First-principles data

| Formula | Case | Theory | Remark | Atomic volume [Å³ per atom] | lab value |
|---|---|---|---|---|---|
| neighborite (NaMgF3) | on the r2SCAN structure | AFQMC | in a supercell of 20 atoms, carried to the infinite crystal by the RPA | 11 | volume 11.17 Å³/atom (125 K, diffraction) |